Crystal & Case & Functional & Volume per atom [A^3/atom] & experiment \\
\hline
4H-SiC & biaxially strained by +1% in the (10-10) plane & PBE+D3(BJ) & 10.6 & unstrained SiC (24-layer polytype, R3m): volume = 10.37 Å³/atom (diffraction) \\